Computed values

At the DFT-LDA level, an In_Ge center in GeO6Si2 (C2) (site fraction 1/4) shows a calculated widest gap in the density of states around EF of 4.117 eV and a calculated occupied-unoccupied gap of 0.000 eV.
At the DFT (PBE) level, a Cd_In center (site 2 of 2) in GaIn2P3 (P3m1) (site fraction 1/8) shows a calculated widest gap in the density of states around EF of 0.666 eV and a calculated occupied-unoccupied gap of 0.000 eV.
At the r2SCAN meta-GGA level, a two-dimensional crystal of HfMoS6Sn shows a calculated widest gap in the density of states around EF of 0.295 eV and a calculated occupied-unoccupied gap of 0.295 eV.
At the DFT (PBE) level, a Sn_As center in AlAsInP (P3m1) (site fraction 1/9) shows a calculated widest gap in the density of states around EF of 0.629 eV and a calculated occupied-unoccupied gap of 0.000 eV.
At the DFT (PBE) level, a neutral V_Bi center (next to 1 Se and 5 Te) in a sheet of Bi2Sb2SeTe5 (20-atom host supercell) shows a calculated widest gap in the density of states around EF of 0.537 eV and a calculated occupied-unoccupied gap of 0.000 eV.
According to RPBE, a neutral Si vacancy (site 1 of 2) in GeSi5N8 (I-4) (28-atom cell) has a calculated widest gap in the density of states around EF of 2.896 eV and a calculated occupied-unoccupied gap of 0.000 eV.
According to r2SCAN meta-GGA, ordered Ga0.5Al0.5N (R3m) has a calculated widest gap in the density of states around EF of 3.360 eV and a calculated occupied-unoccupied gap of 3.360 eV.
According to vdW-DF-C09, a neutral Ga interstitial in In5GaN6 (P3m1) (36-atom cell) has a calculated widest gap in the density of states around EF of 0.417 eV and a calculated occupied-unoccupied gap of 0.000 eV.
Experimentally, undoped N4Si3 (amorphous) has a band gap of 5.0 eV (approximate value). According to DFT (PBEsol), a S_N center (site 2 of 2) in beta-N4Si3 (P63/m) (site fraction 1/16) has a calculated widest gap in the density of states around EF of 3.134 eV and a calculated occupied-unoccupied gap of 0.000 eV.
Experiment gives MoO3 (Pnma) a band gap of 2.9 eV (crystalline). At the HSE06@PBE level, β′-MoO3 shows a calculated widest gap in the density of states around EF of 3.001 eV and a calculated occupied-unoccupied gap of 3.001 eV.
According to DFT (PBEsol), a Te_As center (site 5 of 5) in Al4As5Ga2P (P3m1) (site fraction 1/15) has a calculated widest gap in the density of states around EF of 0.981 eV and a calculated occupied-unoccupied gap of 0.000 eV.
According to DFT (PBEsol), a neutral V_In center (site 2 of 2) in AlGaIn2S6 (R3) (30-atom host supercell) (remark: doubtful) has a calculated widest gap in the density of states around EF of 1.016 eV and a calculated occupied-unoccupied gap of 0.000 eV.
In experiments on Si0.5Ge0.5 (alloy, amorphous), the optical gap is 1.45 eV (film, hydrogenated a-Si,Ge:H, about 50 at.% Ge, glow discharge, Tauc plot). At the DFT (PBEsol) level, SiGe (Cm) shows a calculated widest gap in the density of states around EF of 0.418 eV and a calculated occupied-unoccupied gap of 0.418 eV.
At the DFT (PBEsol) level, a neutral V_Ge center (site 1 of 2) in Ge2HfO8Zr (I-4) (24-atom host supercell) shows a calculated widest gap in the density of states around EF of 3.306 eV and a calculated occupied-unoccupied gap of 0.308 eV.
At the rev-vdW-DF2 level, a Bi_Sn center in ordered Sn0.5Ge0.5S (Pmn21) (12.5% Bi doping) shows a calculated widest gap in the density of states around EF of 0.366 eV and a calculated occupied-unoccupied gap of 0.000 eV.
When BiI (C2/m) is measured, the band gap is 0.12 eV (at 316 K, by angle-resolved photoemission, on a single crystal). At the HSE06 hybrid DFT level, beta-BiI shows a calculated widest gap in the density of states around EF of 1.003 eV and a calculated occupied-unoccupied gap of 1.003 eV.
According to r2SCAN meta-GGA, a C_N center (site 1 of 5) in ordered Sc0.625Al0.375N (P-6m2) (4.17% C doping) has a calculated widest gap in the density of states around EF of 0.883 eV and a calculated occupied-unoccupied gap of 0.433 eV.
At the PBE+D3(BJ) level, MoS3SeW (P3m1) shows a calculated widest gap in the density of states around EF of 0.767 eV and a calculated occupied-unoccupied gap of 0.767 eV.
Experiment gives BaO3Ti (P4mm) a band gap of 3.1 eV (undoped, approximate). According to DFT (PBEsol), tetragonal perovskite BaO3Ti ((001) biaxial strain, ε∥ = -2.4%) has a calculated widest gap in the density of states around EF of 1.784 eV and a calculated occupied-unoccupied gap of 1.784 eV.
At the DFT-LDA level, a Pb_In center (site 3 of 3) in In3O6Sc (R3) (site fraction 1/12) shows a calculated widest gap in the density of states around EF of 1.399 eV and a calculated occupied-unoccupied gap of 0.000 eV.
Experiment gives undoped AlLaO3 (R-3c) a band gap of 5.6 eV (single crystal, optical measurement). At the HSE06 hybrid DFT level, a Zr_La center in rhombohedral AlLaO3 (site fraction 1/8) shows a calculated widest gap in the density of states around EF of 3.566 eV, a calculated occupied-unoccupied gap of 1.450 eV, a net spin magnetisation per cell of 1 μ_B and a maximum spin magnetic moment on a single atom of 0.395 μ_B.
According to HSE06 hybrid DFT, a S_Cl center (site 2 of 4) in Cl4FeK (P21/c) (site fraction 1/16) has a calculated widest gap in the density of states around EF of 2.094 eV, a calculated occupied-unoccupied gap of 2.094 eV, a net spin magnetisation per cell of 19 μ_B and a maximum spin magnetic moment on a single atom of 3.882 μ_B.
As measured, C (diamond, Fd-3m) has a band gap of 5.45 eV (undoped). According to DFT (PBE), Ga substituting for C in lonsdaleite (C) (P63/mmc) (1 in 72) has a calculated widest gap in the density of states around EF of 2.645 eV and a calculated occupied-unoccupied gap of 0.000 eV.
When Al1.5Ga0.5O3 (alloy, R-3c) is measured, the band gap is 7.88 eV (film, XPS energy-loss onset). According to LAK, ordered Al1.5Ga0.5O3 (R3) has a calculated widest gap in the density of states around EF of 6.092 eV and a calculated occupied-unoccupied gap of 6.092 eV.